Simulation summary

Within r2SCAN, ordered TiPdCuIn0.5Ga0.5 (space group P-4m2) is found to have a colour CIELAB (L*) of 70, a colour CIELAB (a*) of 5, a colour CIELAB (b*) of -3 and a colour CIELAB (C*) of 6.
Within r2SCAN+rVV10, hafnium tritelluride (space group Cmcm) is found to have a states at the Fermi level per eV per atom of its element (Hf 5d) of 0.17, a states at the Fermi level per eV per atom of its element (Te 5s) of 0.014 and a states at the Fermi level per eV per atom of its element (Te 5p) of 0.27.
Experimentally, Lu2CoGa8 (P4/mmm) has a Debye temperature of 301 K (tetragonal, single crystal, calorimetric, heat capacity). Within r2SCAN, Lu2CoGa8 (space group P4/mmm) (remark: metallic, and in good metals electrons carry most of the heat) is found to have a bulk over shear modulus of 1.64, a longitudinal sound speed of 4.36 km/s, a transverse sound speed of 2.53 km/s, a mean sound speed of 2.80 km/s, a Debye temperature of 325 K and a minimum lattice thermal conductivity of 0.79 W/(m K).
Within r2SCAN+rVV10 shifted to the HSE06 gap, C10H12F8 (space group P2_1/c) is found to have a refractive index at long wavelengths of 1.52, an electronic permittivity of 2.30, a refractive index at 589 nm of 1.52, a birefringence at long wavelengths of 0.023, a birefringence at 589 nm of 0.024 and a Abbe number of 93.